Computed values

| Formula | Space group | Case | experiment | Functional | Remark | Result |
|---|---|---|---|---|---|---|
| SnGeSi4 | I-4m2, tetragonal | -2.25% equibiaxial strain in (001) | - | PBEsol | - | atomic volume 22 Å3/atom |
| SrAgSCl | P4/nmm, tetragonal | -1.2% uniaxial deformation along [001] | - | AK13 | - | ε∞ (isotropic average) 4.427; polarization-averaged long-wavelength refractive index 2.104 |
| Ti3Cu4 | I4/mmm, tetragonal | +1% equibiaxial strain in (001) | - | HSE06 | - | calculated bandgap 0.0 eV |
| KBC | P6_3/mmc, hexagonal | - | - | PET-MAD-S 1.6 (machine-learned potential) | - | E_form 0.1 eV per atom |
| Sc2S2Se | Immm, orthorhombic | - | - | mBJ | - | orientationally averaged effective hole mass (harmonic average) 0.714 m_0 |
| antifluorite magnesium methanide | - | +2.25% equibiaxial strain in (110) | - | AK13 | - | calculated bandgap 1.1 eV |
| Sc4Zr2In2ON | I4/mmm, tetragonal | - | - | LDA | - | density of electronic states g(E) within roughly 0.4 eV on either side of the Fermi level 0.642 states/eV per atom |
| TiNb2Mn3 | P4/mmm, tetragonal | +1% uniaxial deformation along [100] | - | r2SCAN+rVV10 | - | net magnetic moment μ 0.1 μB per atom |
| MnNi5 | Cmmm, orthorhombic | +1.12% shear deformation between [100] and [010] | - | PBEsol | - | density of electronic states g(E) within roughly 0.2 eV on either side of the Fermi level 1.169 states/eV per atom; spin polarisation of the electronic states near the Fermi level -19.13 %; maximum spin magnetic moment on a single atom 3.042 Bohr magnetons; strain energy 0.617 meV per atom; τ_shear 1.654 GPa |
| Cr3Si-type Ta3Pt | - | - | - | MACE-MPA-0 (machine-learned potential) | - | E_form -0.4 eV per atom |
| LiRuBr6 | R-3, rhombohedral | - | - | PBEsol | not the ground state; doubtful | second-order elastic constant C44 11.42 GPa; Poisson's ratio (Hill) 0.288; speed of sound (longitudinal, polycrystalline) 2.885 km/s; transverse sound velocity vt of the polycrystalline aggregate 1.575 km/s; elastic-constant Debye temperature TD 181.5 K |
| LaNi4Ge | Cmmm, orthorhombic | - | - | r2SCAN+rVV10 | - | density of electronic states g(E) within roughly 0.4 eV on either side of the Fermi level 0.618 states/eV per atom |
| CuC2N2S2 | C2/m | - | - | PBEsol+SOC | - | net magnetic moment μ 0.1 μB per atom |
| Sr2HfS4 | I4/mmm, tetragonal | - | - | r2SCAN | - | E_form -2.1 eV per atom |
| LiCuIn2Te2Se2 | Fmm2, orthorhombic | - | - | PBEsol | - | E_form -0.5 eV per atom |
| NiAlSb | F-43m, cubic | - | - | PBEsol | - | K0 114 GPa |
| copper aluminum dioxide | I-42d, tetragonal | - | CuAlO2 (R-3m): volume 10.04 Å³/atom (diffraction) | PBEsol | - | atomic volume 11 Å3/atom |
| BaSnZnSb2 | Cmc2_1, orthorhombic | external pressure of 2 GPa | - | PBEsol | - | calculated bandgap 0.0 eV |
| Al2BP3 | Imm2, orthorhombic | +1.5% equibiaxial strain in (001) | - | r2SCAN | - | strain energy 4.371 meV per atom; mean in-plane stress (negative in compression) 2.687 GPa |
| CaGaN | P4_2/mmc, tetragonal | - | CaGaN (P4/nmm): volume 16.05 Å³/atom (diffraction) | PBEsol | - | atomic volume 16 Å3/atom |
| disodium acetylide | Immm, orthorhombic | - | - | PBE0 | - | calculated Eg (direct) 5.560 eV |
| ordered Ga0.25Al0.75N | R3m, rhombohedral | (0001)-plane biaxial strain: +2%, cell clamped out of plane | Ga0.25Al0.75N (alloy, P63mc): band gap 5.2 eV (film, doped, 295 K, photoluminescence) | RS-DDH | - | calculated Eg (direct) 4.671 eV |
| TaNi4Al5 | P4/mmm, tetragonal | - | - | SevenNet-0 (machine-learned potential) | - | lowest zone-centre optic mode frequency (negative when imaginary) 56.23 cm-1 |
| Al2Si2S3O3 | P1, triclinic | - | - | AM05 | - | orientationally averaged effective hole mass (harmonic average) 1.169 m_0 |